{"formula": "beta-LiPb", "xc": "DFT-PBEsol", "volume [Å³ per atom]": 22, "experiment": "volume = 21.84 Å³/atom (diffraction)"}
{"formula": "fergusonite lutetium orthotantalate", "sg": "No. 15", "xc": "HSE06@PBE", "theoretical smallest direct gap [eV]": 6.098}